DFT results

| Formula | Space group | Case | measured | Method | Result |
|---|---|---|---|---|---|
| intermetallic Li2AgSn2 | - | film, in (001) orientation,, film thickness ~10 Å, plane indexed on the ordered lattice | - | PBEsol | lattice constant a 4.551 Å; lattice constant b 4.551 Å; mean distance to the nearest neighbour 2.725 Å; height between the outermost atoms 8.132 Å |
| perovskite BaZrS3 | Pnma | - | a = 7.06, b = 9.981, c = 7.025 Å (on the paper's own axes) | PBE | lattice constant a 7.158 Å; lattice constant b 10.04 Å; lattice constant c 7.038 Å; density 4.264 g/cm³; mean distance to the nearest neighbour 2.677 Å; shortest distance between two atoms 2.550 Å |
| intermetallic Mg2InSn | Cmmm | substitutional lead on the magnesium site (PbMg), dopant: Pb, 12.5% | - | PBE | lattice constant a 6.626 Å; lattice constant b 8.845 Å; lattice constant c 3.383 Å; mean distance from the doped site to its 12 nearest neighbours 3.333 Å; change in volume per atom 3.598 % |
| Al | - | film, in (111) orientation,, ≈12-Å-thick layer | - | PBE | lattice constant a 2.855 Å; mean distance to the nearest neighbour 2.855 Å; height between the outermost atoms 9.433 Å |
| MgNSe3 | R-3 | - | - | PBE+D3(BJ) | lattice constant a 5.974 Å; lattice constant c 19.15 Å; density 4.634 g/cm³; mean distance to the nearest neighbour 2.045 Å; mean spacing of the layers 6.382 Å |
| intermetallic AuAgIn | F-43m | - | - | PBEsol | lattice constant a 6.369 Å |
| FeB-type TiSi | Pnma | - | a = 6.55, b = 3.64, c = 4.99 Å (published cell of synthetic TiSi, on the paper's own axes), density = 4.34 g/cm³ (FeB type) | PBE | lattice constant a 6.535 Å; lattice constant b 3.646 Å; lattice constant c 5.006 Å; density 4.229 g/cm³; mean distance to the nearest neighbour 2.487 Å; shortest distance between two atoms 2.406 Å |
| lithium copper indium selenide (LiCuIn2Se4) | I-4 | - | - | PBEsol | lattice constant a 5.828 Å; lattice constant c 11.72 Å |
| ScAsSe2Te | R3m | substitutional phosphorus on the tellurium site (PTe), 1/7 substitution | - | PBE+D3(BJ) | lattice constant a 3.836 Å; lattice constant c 27.73 Å; mean distance from the doped site to its 3 nearest neighbours 2.423 Å; change in volume per atom -1.997 % |
| Zn4SnSiO8 | F-43m | - | - | r²SCAN | lattice constant a 8.411 Å |
| indium gallium aluminum nitride (InGaAl2N4) | P-42m | substitutional zinc on the aluminum site (ZnAl), 1/8 substitution | - | r²SCAN | lattice constant a 4.579 Å; lattice constant c 4.558 Å; mean distance from the doped site to its 4 nearest neighbours 2.041 Å; change in volume per atom 0.951 % |
| Cd2Zn2S3Se | Pm | substitutional indium on the cadmium site (InCd) (next to 2 S and 2 Se), dopant: In, 25% | - | PBE | lattice constant a 6.862 Å; lattice constant b 4.050 Å; lattice constant c 7.008 Å; mean distance from the doped site to its 4 nearest neighbours 2.644 Å; change in volume per atom 1.836 % |
| LaLuO3 | P3m1 | Hf substituting for Lu, 1 in 6 | - | PBE | lattice constant a 3.760 Å; lattice constant c 6.008 Å; mean distance from the doped site to its 4 nearest neighbours 2.035 Å; change in volume per atom -0.026 % |
| InCu3O2 | P2 | N substituting for O (4-fold site), 25% N | - | PBE | lattice constant a 4.758 Å; lattice constant b 4.670 Å; lattice constant c 8.496 Å; mean distance from the doped site to its 4 nearest neighbours 1.848 Å; change in volume per atom -3.659 % |
| SiC | Cmc2_1 | substitutional nitrogen on the carbon site (NC) (site 1 of 2), doped with 25% nitrogen and biaxially strained by -1% in the (10-10) plane | - | PBEsol | lattice constant a 3.053 Å; lattice constant b 5.336 Å; lattice constant c 9.993 Å; mean distance from the doped site to its 4 nearest neighbours 1.890 Å; change in volume per atom -0.481 % |
| MnFe3 | Cmmm | - | - | PBE | lattice constant a 2.806 Å; lattice constant b 3.990 Å; lattice constant c 8.044 Å; density 8.204 g/cm³; mean distance to the nearest neighbour 2.439 Å; shortest distance between two atoms 2.439 Å |
| scandium indium nitride (Sc4InN5) | I4/m | - | - | PBEsol | lattice constant a 7.126 Å; lattice constant c 4.493 Å; density 5.308 g/cm³; mean distance to the nearest neighbour 2.188 Å; shortest distance between two atoms 2.174 Å |
| cobalt nickel silicide (CoNi3Si8) | C2/m | - | - | LDA | lattice constant a 6.534 Å; lattice constant b 3.767 Å; lattice constant c 12.49 Å |
| sodium palladium carbide (Na2PdC2) | P-3m1 | substitutional arsenic on the carbon site (AsC), 1/12 substitution | - | r²SCAN | lattice constant a 4.487 Å; lattice constant c 5.391 Å; mean distance from the doped site to its nearest neighbour 1.699 Å; change in volume per atom 5.168 % |
| HfSiS | P4/nmm | under -1% of biaxial strain in the (001) plane | unstrained HfSiS (tetragonal PbFCl type, P4/nmm): a = 3.52, c = 8 Å | PBEsol | lattice constant a 3.468 Å; lattice constant c 8.002 Å |
| intermetallic Mn2FeCo | P4mm | substitutional nickel on the cobalt site (NiCo), dopant: Ni, 12.5% | - | PBE | lattice constant a 2.812 Å; lattice constant c 5.793 Å; mean distance from the doped site to its 8 nearest neighbours 2.479 Å; change in volume per atom 0.115 % |
| Ag5Zn8 | I-43m | Al substituting for Zn (12-fold site), 1 in 16 | - | PBEsol | lattice constant a 9.236 Å; mean distance from the doped site to its 12 nearest neighbours 2.813 Å; change in volume per atom 0.309 % |
| scandium gallium aluminum nitride (ScGa3Al2N6) | Cm | substitutional carbon on the nitrogen site (CN) (next to 2 Ga and 2 Sc), dopant: C, 16.7% | - | r²SCAN | lattice constant a 11.92 Å; lattice constant b 3.155 Å; lattice constant c 7.779 Å; mean distance from the doped site to its 4 nearest neighbours 2.060 Å; change in volume per atom 2.043 % |
| Sr2HfRuO6 | I4/m | F substituting for O (6-fold site), 16.7% F | - | LDA | lattice constant a 5.586 Å; lattice constant c 8.088 Å; mean distance from the doped site to its 2 nearest neighbours 2.114 Å; change in volume per atom 2.357 % |
| intermetallic TiCuAl4 | I4/mmm | - | - | PBEsol | lattice constant a 6.327 Å; lattice constant c 5.481 Å |
| intermetallic Sc6CdIn | P-6m2 | substitutional mercury on the indium site (HgIn), 1/6 substitution | - | PBEsol | lattice constant a 6.320 Å; lattice constant c 5.120 Å; mean distance from the doped site to its 12 nearest neighbours 3.128 Å; change in volume per atom -0.302 % |
| AuBe5-type ZrNi5 | F-43m | Nb substituting for Zr, 1 in 4 | - | PBE | lattice constant a 6.676 Å; mean distance from the doped site to its 16 nearest neighbours 2.763 Å; change in volume per atom -1.265 % |
| hafnium zirconium vanadium nitride (Hf2Zr3VN6) | C2 | - | - | PBEsol | lattice constant a 5.481 Å; lattice constant b 9.512 Å; lattice constant c 5.457 Å |
| CuAl3 | P-3m1 | Ga substituting for Al (next to 9 Al and 3 Cu), 1 in 27 | - | PBEsol | lattice constant a 2.796 Å; lattice constant c 8.721 Å; mean distance from the doped site to its 12 nearest neighbours 2.764 Å; change in volume per atom -0.025 % |
| Rh2O3(II)-type In2O3 | - | - | a = 7.929, b = 5.482, c = 5.59 Å (powder, on the paper's own axes); In2O3 (cubic, Ia-3): density = 7.117 g/cm³ | r²SCAN | lattice constant a 7.975 Å; lattice constant b 5.516 Å; lattice constant c 5.611 Å; density 7.471 g/cm³; mean distance to the nearest neighbour 2.142 Å; shortest distance between two atoms 2.135 Å |
| intermetallic Ru2NiAl3 | Cmmm | substitutional iron on the ruthenium site (FeRu), dopant: Fe, 12.5% | - | PBEsol | lattice constant a 4.087 Å; lattice constant b 12.29 Å; lattice constant c 3.007 Å; mean distance from the doped site to its 14 nearest neighbours 2.690 Å; change in volume per atom -1.096 % |
| Heusler MnNi2Sb | Fm-3m | Al substituting for Ni, 1 in 16 | - | PBEsol | lattice constant a 6.004 Å; mean distance from the doped site to its 8 nearest neighbours 2.696 Å; change in volume per atom 1.788 % |